Simulation summary

GGA-PBEsol gives rhombohedral Y2PtPdBi2 (R3m) (+3.38% shear strain between [11-20] and [1-100]) an average distance from each atom to its closest neighbor of 2.846 Å, a minimum distance from Y to its nearest neighbors of 2.841 Å and a d_max from Y to its first coordination shell of 2.905 Å.
SevenNet-0 (machine-learned potential) predicts that monoclinic RuNi3Ge3Si (Pm) (+1.2% biaxial strain in the (001) plane) (remark: doubtful: it relaxed to a cell whose proportions differ from the given one's by over 8%) has an E_strained − E_unstrained of 1.494 meV/atom and an average of the two in-plane principal stresses (tension taken as positive) of 1.397 GPa.
GGA-PBE predicts that orthorhombic Lu2Fe2CoSi5 (Ibam) has a largest local spin magnetic moment μ_spin of 0.000 μ_B.
GGA-PBE predicts that HfFe6Ge6-type LuMn6Sn6 (+2% biaxial strain in the (0001) plane) has a length of lattice vector a of 5.539 Å, a cell length c of 8.876 Å, a density ρ of 8.570 g cm⁻³, an average distance from each atom to its closest neighbor of 2.767 Å, a minimum distance from Lu to its nearest neighbors of 2.958 Å and a d_max from Lu to its first coordination shell of 3.539 Å. In the lab, unstrained LuMn6Sn6 (P6/mmm) shows a = 5.508, c = 8.989 Å (powder X-ray diffraction).
SevenNet-0+D3(BJ) (machine-learned potential) gives tetragonal YInAlN3 (I4mm) an atomic volume of 12.1 Å³/atom.
r²SCAN gives monoclinic Sc2Cd3SnO8 (Cm) an electron band mass of 0.33 m_e.
r²SCAN gives cubic RuNiSi (F-43m) a minimum optical phonon frequency ω_min at the Γ point (imaginary modes negative) of 224.8 cm-1.
rev-vdW-DF2 gives tetragonal Al2Sn (I4/mmm) (remark: doubtful: it relaxed to a cell whose proportions differ from the given one's by over 8%) a Debye temperature from elastic wave velocities of 148.5 K.
GW (G0W0 from PBEsol) predicts that cubic BaSnO3 (Pm-3m) (on the lattice of SrSnO3) has a theoretical min. direct gap of 3.403 eV. In experiments on unstrained BaSnO3 (cubic perovskite, Pm-3m), the smallest direct gap is 3.1 eV (single crystal, optical transmission).
GW (G0W0 from PBE) predicts that cubic ScAl3N4 (Pm-3m) (+3% uniaxial strain along [110]) has a theoretical min. direct gap of 3.277 eV.
GGA-PBEsol gives HfZrSe4 (Pc) a theoretical min. direct gap of 0.891 eV.
GGA-PBEsol predicts that MnCu2Al Heusler alloy (Fm-3m) has a length of lattice vector a of 5.846 Å, a density ρ of 6.949 g cm⁻³ and an average distance from each atom to its closest neighbor of 2.531 Å. In the lab, it shows a = 5.947 Å (L21 (Cu2AlMn type), high-temperature form) and a density of 6.55 g/cm³ (bcc, 298 K).
DFT-LDA gives tetragonal CsBaClBr2 (P4/mmm) a theoretical energy gap of 4.01 eV.
GGA-PBEsol predicts that cubic perovskite KCdF3 has a theoretical energy gap of 2.89 eV.
r2SCAN+D3(BJ) gives cubic NaSrIn3P4 (P-43m) an atomic volume of 27.2 Å³/atom.
GGA-PBE gives orthorhombic Hf2ZrNbO8 (Pmm2) (+2% biaxial strain in the (001) plane, other dimensions held) an E_strained − E_unstrained of 15.22 meV/atom and an average of the two in-plane principal stresses (tension taken as positive) of 10.83 GPa.
GGA-PBE predicts that VRe2As6 (P2/m) has a net magnetization of 0.12 Bohr magnetons per atom.
MACE-MPA-0 (machine-learned potential) predicts that rhombohedral ZnHfO3 (R3c) (remark: doubtful) has a Hill shear modulus of 86.80 GPa, an E_VRH of 225.4 GPa, a Poisson's ratio ν_H in the Hill approximation of 0.299, a longitudinal wave velocity of the polycrystalline aggregate of 6.134 km/s, a transverse acoustic velocity v_T in polycrystalline form of 3.287 km/s and a Debye temperature from elastic wave velocities of 476.5 K.
PBE+D3(BJ) gives hexagonal AlB5N6 (P-62m) (+1.5% biaxial strain in the (0001) plane) an atomic volume of 9.7 Å³/atom.
revTPSS gives rhombohedral RuNi (R-3m) a DOS within ~0.2 eV of E_F of 1.269 states/eV per atom and a mean Fermi velocity ⟨v_F⟩ of 3.743 10⁵ m/s.
PET-OMat-S (machine-learned potential) predicts that cubic In2Ge2O7 (Fd-3m) (+2% biaxial strain in the (001) plane) has an E_strained − E_unstrained of 10.40 meV/atom and an average of the two in-plane principal stresses (tension taken as positive) of 7.339 GPa.
r²SCAN gives B1 YN (+0.8% biaxial strain in the (001) plane) an atomic volume of 14.8 Å³/atom. As measured, unstrained YN (Fm-3m) has a volume of 14.50 Å³/atom (diffraction).
HSE06@PBE gives a freestanding sheet of W2MoS4Se2 (+1% biaxial strain in its plane) (remark: doubtful) an ionization energy of 6.03 eV.
DFT-LDA predicts that monoclinic Nb2CoAlS2 (Pm) (-1.5% uniaxial strain along [100]) has a DOS within ~0.2 eV of E_F of 0.379 states/eV per atom.